Computed values

compound & space group & system & theory & remark & result & observed \\
\hline
Ba2TiRuO6 & P4/mmm & -1% biaxial strain in the (001) plane & DFT (PBE) & - & electronic density of states near the Fermi level (within about 0.2 eV) 0.395 states/eV per atom; near-EF spin polarization 13.49 % & - \\
orthorhombic N5 Sb3 & Cmcm & - & DFT (PBEsol) & - & longest N–neighbour distance in the first coordination sphere 2.269 Å & - \\
monoclinic Au3 Ni3 Sn2 & Pm & - & PET-OMat-S (machine-learned potential) & - & Voigt–Reuss–Hill shear modulus 23.25 GPa; Young's modulus E in the Hill approximation 65.63 GPa; isotropic Poisson ratio (VRH) 0.411; polycrystalline P-wave velocity 3.463 km s⁻¹; speed of sound (shear waves, polycrystal) 1.343 km s⁻¹; Debye temperature (elastic) 179.2 K & - \\
tetragonal O6 Pb1 Sr1 Ti2 & I4mm & - & r2SCANh & - & computed band gap Eg 3.05 eV & Pb0.5Sr0.5TiO3 (alloy): optical gap = 3.55 eV (film) \\
B11 TiAg & P4/nmm & - & EAM (force field) & without LO-TO splitting & highest phonon wavenumber at q = 0 (without LO–TO splitting) 258 cm-1 & - \\
monoclinic O5 S1 Sn2 & C2/m & - & DFT (r2SCAN) & - & hole conductivity effective mass (directional harmonic mean) 1.282 m_0 & - \\
tetragonal Ca1 Ge2 Mn2 & I4/mmm & - & DFT-LDA & - & ΔHf -0.33 eV/atom & - \\
rhombohedral ordered ZnSn₀.₅Si₀.₅O₃ & R3 & +3% biaxial strain parallel to (112̄0), zero out-of-plane strain & DFT (r2SCAN) & - & hole conductivity effective mass (directional harmonic mean) 2.978 m_0; strain energy 25.60 meV/atom; mean in-plane normal stress in the tension-positive convention 13.30 GPa & - \\
Li4AsH & I41/a & - & PBE+D3(BJ) & - & computed band gap Eg 0.85 eV & - \\
chalcopyrite MgSiN2 & I-42d & -2.4% biaxial strain in the (001) plane & DFT-LDA & - & computed band gap Eg 3.33 eV & unstrained MgSiN2 (wurtzite-type superstructure, orthorhombic, Pna21): band gap = 5.6 eV (powder, X-ray absorption and emission spectroscopy) \\
orthorhombic ordered Hf₀.₅Zr₀.₅GeO₄ & Cmm2 & - & DFT (PBE) & - & CBM effective mass 0.45 m_0 & - \\
ringwoodite (magnesium orthosilicate) & - & - & hybrid DFT (HSE06) & - & computed Eg^dir 6.922 eV & Mg2SiO4 (forsterite, Pnma): band gap = 8.4 eV (single crystal) \\